DFT results

crystal & space group & system & functional & remark & result & experimental value \\
\hline
ordered BaZn$_2$Al$_{0.5}$Ga$_{0.5}$Pb & Amm2 & - & r²SCAN+rVV10 & doubtful & density of states within about 0.2 eV of the Fermi energy 0.361 states/eV per atom & - \\
ordered GaAs$_{0.5}$P$_{0.25}$Sb$_{0.25}$ & I$\bar{4}$ & - & GFN1-xTB (tight binding) & - & Hill shear modulus 28.45 GPa; E$_{Hill}$ 73.63 GPa; maximum zone-centre vibrational frequency of the computational cell 291.2 cm^-1; enthalpy of mixing ΔH$_{mix}$ from the I$\bar{4}$2m end members Ga$_4$P$_3$Sb and Ga$_4$As$_3$Sb -5.902 meV per atom; Poisson's ratio from the Hill-averaged bulk and shear moduli 0.294; theoretical Vickers hardness (H$_v$, empirical model) 4.296 GPa & - \\
Ti5Rh3 & Im-3m & - & DFT (LDA) & - & heat of formation -0.64 eV atom⁻¹ & - \\
BeZn3STe3 & R3m & - & DFT-HSE06 & - & calculated band gap 2.11 eV & - \\
Ba2ScO4 & I4/mmm & - & DFT-PBEsol & doubtful & ρ$_{ph}$(300 K) in the ab plane 92.17 micro-ohm cm; phonon-induced electrical resistivity in the c direction at room temperature 46.92 micro-ohm cm; electron-phonon coupling parameter 0.272; conduction-electron mean free path at room temperature 3.402 nm & - \\
ordered InAs$_{0.4}$Sb$_{0.6}$ & R3m & - & DFT-r2SCAN & - & mean atomic volume 32.5 Å^3/atom & - \\
HfCo$_2$Ag intermetallic & P4/mmm & at the lattice parameters of HfCo$_2$Cu & DFT (LDA) & - & net magnetization 0.16 Bohr magnetons per atom & - \\
CuCdGaTe3 & Cm & - & TPSSh & - & calculated smallest direct gap 0.770 eV & - \\
YScPdCu & Amm2 & - & DFT-r2SCAN & - & heat of formation -0.57 eV atom⁻¹ & - \\
cubic AlP & - & - & PET-OMat-S+D3(BJ) (machine-learned potential) & - & mean atomic volume 20.3 Å^3/atom & - \\
TiHfCN & I-4m2 & - & DFT-r2SCAN & - & mean atomic volume 11.0 Å^3/atom & - \\
ordered Si$_{0.5}$Ge$_{2.5}$P$_4$ & Cc & - & PET-MAD-S 1.6 (machine-learned potential) & - & Hill shear modulus 30.25 GPa; E$_{Hill}$ 74.88 GPa; Poisson's ratio from the Hill-averaged bulk and shear moduli 0.238; longitudinal wave velocity of the polycrystalline aggregate 5.015 km s⁻¹; transverse wave speed c$_T$ in a polycrystalline solid 2.942 km s⁻¹; Debye temperature from elastic wave velocities 348.2 K & - \\
Al$_4$GaN$_3$O$_3$ & Pmm2 & - & DFT-PBEsol & - & heat of formation -1.93 eV atom⁻¹ & - \\
Al4P2AsSb & R3m & - & r²SCAN+D4 & - & mean atomic volume 22.9 Å^3/atom & - \\
YAlOSe$_2$ & P4/nmm & - & DFT-r2SCAN & - & harmonic average of the effective mass of holes over crystal directions 0.478 mₑ & - \\
lithium magnesium phosphide (LiMgP) & R$\bar{3}$m & - & PBEsol+D3(BJ) & doubtful: the result may have an error that comes from the set-up or the analysis & harmonic average of the effective mass of holes over crystal directions 0.512 mₑ & - \\
Ta$_2$W$_3$IrAl$_2$ intermetallic & P4mm & - & MACE-MPA-0 (machine-learned potential) & - & lowest zone-centre optic mode frequency (negative when imaginary) 57.03 cm^-1 & - \\
potassium cadmium arsenide (K$_4$CdAs$_2$) & R$\bar{3}$m & - & DFT-PBEsol & - & cell length a 5.737 Å; lattice constant c 27.64 Å; volumetric mass density 2.647 g/cc; nearest-neighbor distance averaged over all atoms 2.977 Å; average distance between each As atom and its closest neighbour 2.479 Å & a = 5.797, c = 27.724 Å (diffraction) \\
ordered Ga$_2$CS$_{0.5}$Se$_{0.5}$ & I$\bar{4}$ & - & DFT-r2SCAN & doubtful: two programs disagree under PBEsol & Poisson's ratio from the Hill-averaged bulk and shear moduli 0.244 & - \\
Au$_4$MnCu intermetallic & P2/m & - & PBEsol+SOC & - & calculated band gap 0.00 eV & - \\
CuAl$_7$ intermetallic & Fm$\bar{3}$m & - & DFT-r2SCAN & - & calculated band gap 0.00 eV & - \\
titanium gold tin carbide (Ti$_4$AuSnC$_2$) & P$\bar{6}$m2 & at the lattice parameters of V$_4$AuSnC$_2$ & DFT-r2SCAN & - & intrinsic resistivity at 300 K 39.3 micro-ohm cm & - \\
AgInTe2 & I-42m & -1% biaxial strain in the (110) plane & DFT-r2SCAN & - & static dielectric constant ε$_0$ 11.7 & unstrained AgInTe2 (I-42d): static permittivity = 8.1 (300 K, E perpendicular to [111]) \\
ordered Hf$_{0.5}$Zr$_{0.5}$SiAs & P4mm & - & DFT-PBEsol & - & heat of formation -0.81 eV atom⁻¹ & - \\